Task: estimate the DFT (r2SCAN) result for Ruddlesden–Popper Sr$_{3}$Rh$_{2}$O$_{7}$.
Answer: volume 13.1 Å³ per atom

Q: What does hybrid DFT (HSE06) give for monoclinic LiBiSi$_{2}$O$_{6}$ (space group C2/c)?
A: The volume is 11.8 Å³ per atom.

Task: estimate the r2SCAN+rVV10 result for tetragonal Hg$_{2}$SnS$_{4}$ (space group I-42m).
Answer: volume 25.9 Å³ per atom

Task: estimate the DFT (r2SCAN) result for tetragonal MgTaRh$_{2}$ (space group I4/mmm).
Answer: volume 15.2 Å³ per atom

Task: estimate the vdW-DF3-opt2 result for trigonal Mg$_{2}$ZnO$_{3}$ (space group P-3m1).
Answer: volume 9.6 Å³ per atom

Q: What does DFT (r2SCAN) give for Hf5BN4 (space group I4/m)?
A: The volume is 12.0 Å³ per atom.

Q: What does DFT (r2SCAN) give for tetragonal Cu$_{2}$BeGeTe$_{4}$ (space group I-42m)?
A: The volume is 25.7 Å³ per atom.

Task: estimate the r2SCAN0 result for monoclinic ScMoO$_{4}$ (space group P2/c).
Answer: volume 11.0 Å³ per atom

Measurements on Mn4Al11 (P-1) find a volume of 14.45 Å³/atom (diffraction).
Q: What does DFT (r2SCAN) give for triclinic Mn$_{4}$Al$_{11}$?
A: The volume is 14.2 Å³ per atom.

Q: What does DFT (r2SCAN) give for tetragonal Ag$_{2}$CdO$_{4}$ (space group I4$_{1}$/amd)?
A: The volume is 14.4 Å³ per atom.

Task: estimate the DFT (r2SCAN) result for orthorhombic Fe$_{2}$B$_{7}$ (space group Pbam).
Answer: volume 7.2 Å³ per atom

As measured, Cu3AsS4 (Pmn21) has a volume of 18.46 Å³/atom (diffraction).
Task: estimate the hybrid DFT (HSE06) result for enargite Cu$_{3}$AsS$_{4}$.
Answer: volume 18.5 Å³ per atom

Q: What does DFT (r2SCAN) give for hexagonal BaAg$_{4}$Al$_{6}$ (space group P-6m2)?
A: The volume is 19.4 Å³ per atom.

Task: estimate the r2SCAN+U result for popovite (Cu$_{5}$O$_{2}$(AsO$_{4}$)$_{2}$).
Answer: volume 11.6 Å³ per atom

Task: estimate the DFT (r2SCAN) result for triclinic Ni$_{7}$PdGe$_{8}$ (space group P-1).
Answer: volume 13.7 Å³ per atom

Task: estimate the DFT (r2SCAN) result for tetragonal MnPd$_{12}$Bi$_{3}$ (space group P4/mmm).
Answer: volume 16.6 Å³ per atom